| Formula | Space group | Case | Method | Calculated bandgap [eV] | measured |
|---|---|---|---|---|---|
| rhombohedral C₂SiZr | R3m, rhombohedral | (11-20) surface, 6.6 Å thick | optB88-vdW | 0.7 | - |
| GeSb2Te4 | R-3m | (10-11) surface, 11.0 Å film | WC | 0.0 | - |
| rhombohedral Al₂S₃ | R-3c, rhombohedral | - | PBE | 2.4 | Al2S3 (α, P61): band gap 4.1 eV (300 K) |
| 2H-MoTe2 | P63/mmc | sheet, 2 layers | LDA | 0.9 | MoTe2 (P63/mmc): optical gap 1.1 eV (nanostructure, 1 layer, absorption spectrum) |